We ran GGA-PBEsol on Cu2 In1 in Fd-3m, #227 and found that its ρ(300 K) is 7.1 uOhm cm. When RbAgZrF6 in P312 is calculated with HSE06+BSE, the binding energy of the lowest Q = 0 exciton is 3.126 eV. We ran PET-OMAD-S (machine-learned potential) on W3Mo in Immm and found that its E_form is 0.00 eV per atom. When Ag2 Ba1 Ge1 S1 Se3 in P1, #1 (uniaxial [100] strain of +2%, laterally clamped) is calculated with r²SCAN, the computed electronic band gap is 0.73 eV. We ran GGA-PBEsol on SrLaAg2Sn2 in P-3m1 and found that its E_form is -0.60 eV per atom. We ran PET-MAD-S 1.6+D3(BJ) (machine-learned potential) on BaSiCl6 in Fm-3m and found that its bulk modulus K is 27 GPa. When ScGaO3 in R32 is calculated with HSE06+BSE, the n(589 nm) with excitonic effects is 2.151. We ran GGA-PBEsol on Ga2Al2N3P in P3m1 (+2.4% uniaxial strain along [1-100], other dimensions held) (remark: doubtful) and found that its electron-phonon coupling parameter is 0.168 and its mean free path le of conduction electrons at 300 K is 41.82 nm. When Al2 N4 Sc1 Y1 in P4mm, #99 is calculated with LC-ωPBE, the volume is 10.8 Å^3/atom. When Si3 Te4 in R-3m, #166 is calculated with rVV10, the volume is 27.0 Å^3/atom. When MgZn4S3Se2 in R3m is calculated with MACE-MPA-0 (machine-learned potential), the volume is 22.3 Å^3/atom. When C2 Cs1 Pt1 Rb1 in P3m1, #156 is calculated with PET-MAD-S 1.6 (machine-learned potential) (remark: without LO-TO splitting), the highest phonon wavenumber at q = 0 (without LO–TO splitting) is 1794 cm^-1. When La2 Pb3 Pt1 in Imm2, #44 is calculated with GGA-PBEsol, the volume is 29.2 Å^3/atom. When Mg1 Pt5 in Cmmm, #65 (+1.5% [100] uniaxial strain) is calculated with PET-OMAD-S (machine-learned potential), the strain energy per atom is 1.705 meV/atom and the uniaxial tensile stress (negative in compression) is 2.455 GPa. When RbNaZnO2 in I4mm is calculated with BLYP, the computed Eg^dir is 1.710 eV. When LiNbO3-type ZnSnO3 (+2% (11-20) biaxial strain) is calculated with GGA-PBEsol, the strain energy per atom is 7.657 meV/atom and the average in-plane stress (σxx + σyy)/2 (tensile > 0) is 5.296 GPa. When LiTaSe3 in R3c is calculated with SCAN+rVV10, the volume is 21.8 Å^3/atom. When Au1 Cu1 Zr1 in P-6m2, #187 is calculated with MACE-MPA-0 (machine-learned potential), the shear modulus (VRH average) is 45.31 GPa, the aggregate Young's modulus Y (VRH) is 122.3 GPa, the elastic modulus C11 is 229.9 GPa, the elastic modulus C12 is 116.8 GPa, the elastic modulus C13 is 90.90 GPa and the elastic modulus C33 is 177.4 GPa. When monoclinic NO2 (6 GPa) is calculated with rVV10, the volume is 10.3 Å^3/atom. When NO2 (P21/c) at ambient pressure is measured, the volume is 13.54 Å³/atom (228 K, diffraction). We ran PET-OMat-S+D3(BJ) (machine-learned potential) on Bi1 Se3 Si1 in R-3, #148 and found that its volume is 26.6 Å^3/atom. We ran HSE on Ru3 Si1 in Fm-3m, #225 and found that its volume is 13.5 Å^3/atom. When Cd1 Mg3 S1 Se2 Te1 in Cm, #8 is calculated with r²SCAN, the computed electronic band gap is 2.14 eV. We ran vdW-DF-cx on Ag4 Al3 in Immm, #71 ((001)-plane biaxial strain: +2%, cell clamped out of plane) and found that its D(E) averaged from about 0.2 eV below to about 0.2 eV above EF is 0.283 states/eV per atom. When Al2 La1 Si2 Y1 in P-3m1, #164 (keeping the CaLaAl2Si2 lattice) is calculated with GGA-PBEsol, the basal-plane ρe-ph at 300 K is 22.31 uOhm cm, the phonon resistivity ρph parallel to c at T = 300 K is 38.47 uOhm cm, the electron-phonon coupling parameter is 0.174 and the mean free path le of conduction electrons at 300 K is 13.45 nm.